According to r²SCAN, CaCdOS (P6_3mc) (+1.5% uniaxial deformation along [0001]) has a calculated Eg^dir of 2.140 eV.
According to HSEsol, SrRuO3 (P21/m) has a calculated Eg^dir of 1.530 eV, a hole effective mass (harmonic mean over directions) of 0.950 m0, an isotropic shear modulus μ (Hill approximation) of 79.83 GPa, a VRH Young's modulus of 204.2 GPa, a ν (Hill average) of 0.279 and a longitudinal wave speed cL in a polycrystal of 6.320 km s⁻¹. When SrRuO3 (Pnma) is measured, the shear modulus is 60.1 GPa (sound velocities), the Young's modulus is 161 GPa (sound velocities), the Poisson's ratio is 0.343 (polycrystal, 97% dense, ultrasonic pulse-echo) and the longitudinal speed of sound is 6.31 km/s (at 97% of the theoretical density, at room temperature, by ultrasonic pulse-echo, on a sintered polycrystal).